monoclinic AsP$_{3}$Se$_{2}$Te$_{4}$ (Cm)
functional: SCAN+rVV10
remark: doubtful: the cell and its end members may not have kept one structure
ΔE$_{mix}$ vs. R$\bar{3}$m Te$_{2}$As$_{2}$Se and R$\bar{3}$m Te$_{2}$P$_{2}$Se: -1.744 meV atom⁻¹

monoclinic SSb$_{3}$ScSe$_{4}$Te (Pm)
functional: r²SCAN-L
remark: doubtful: it includes the strain energy of another functional's geometry
formation energy from the elements: -0.6 eV per atom

orthorhombic La$_{2}$LiNaS$_{2}$Se$_{4}$Sr$_{2}$ (Amm2)
functional: PBEsol
formation energy from the elements: -1.8 eV per atom

hexagonal Ag$_{2}$Au$_{3}$Sr (P6/mmm)
functional: r²SCAN
volume per atom: 21 Å3/atom

zincblende CdS (F$\bar{4}$3m), +1.5% uniaxial strain along [111], other dimensions held
functional: HSE06
computed band-gap energy: 2.1 eV
measured: unstrained CdS (F-43m): band gap = 2.5 eV

monoclinic As$_{3}$Cu$_{2}$Mg$_{2}$PY$_{2}$ (Cm)
functional: optB88-vdW
computed E$_{g}$^dir: 0.330 eV

rhombohedral CoHf$_{2}$V$_{3}$ (R$\bar{3}$m), -2% uniaxial strain along [11-20]
functional: HSEsol
volume per atom: 15 Å3/atom

tetragonal Al$_{4}$Cu$_{2}$Ru (I4/mmm)
functional: MACE-MPA-0 (machine-learned potential)
modulus of rigidity (Hill average): 64.64 GPa
VRH Young's modulus: 168.1 GPa
c$_{11}$: 218.8 GPa
c$_{12}$: 88.41 GPa
c$_{13}$: 118.2 GPa
c$_{33}$: 175.3 GPa

rhombohedral AlSSi (R$\bar{3}$m)
functional: rVV10
volume per atom: 22 Å3/atom

tetragonal FeIr$_{3}$ (P4/mmm), +1.2% biaxial strain in the (110) plane
functional: PET-OMat-S (machine-learned potential)
ω$_{max}$(Γ) of the simulation cell: 217.7 1/cm
strain-induced change in total energy: 6.410 meV atom⁻¹
average in-plane normal stress (+ tensile, − compressive): 6.153 GPa

3R-TaS2 (R3m), -2% uniaxial strain along [0001]
functional: optB88-vdW
volume per atom: 19 Å3/atom
measured: unstrained TaS2 (Fmm2): volume = 35.06 Å³/atom (diffraction)

orthorhombic AlAs$_{2}$In$_{2}$Sb (Imm2)
functional: PBEsol
frequency of the lowest Γ-point optical mode (negative values denote imaginary frequencies): 43.94 1/cm
direction-averaged lattice contribution to the thermal conductivity at room temperature: 12.48 W m-1 K-1
average lattice thermal conductivity of the isotopically pure crystal at room temperature: 12.53 W m-1 K-1

trigonal HfNbTe$_{6}$Zr (P3m1)
functional: r²SCAN+rVV10
formation energy from the elements: -0.8 eV per atom

CsRbNaAlH6 (F-43m)
functional: r²SCAN
frequency of the lowest Γ-point optical mode (negative values denote imaginary frequencies): 86.06 1/cm
relative permittivity ε$_{r}$ (electronic contribution, averaged over directions): 3.283
mean long-wavelength refractive index: 1.812
n$_{e}$ − n$_{o}$: 0.000

rhombohedral BaBi$_{2}$O$_{6}$Zr (R$\bar{3}$), at 1.5 GPa
functional: r²SCAN
static relative permittivity: 56

tetragonal Al$_{4}$GaIn$_{3}$ (P4/mmm)
functional: PET-OMat-S (machine-learned potential)
remark: doubtful: it relaxed to a cell whose proportions differ from the given one's by over 8%
modulus of rigidity (Hill average): 6.18 GPa
VRH Young's modulus: 17.84 GPa
c$_{11}$: 62.97 GPa
c$_{12}$: 46.90 GPa
c$_{13}$: 45.71 GPa
c$_{33}$: 59.24 GPa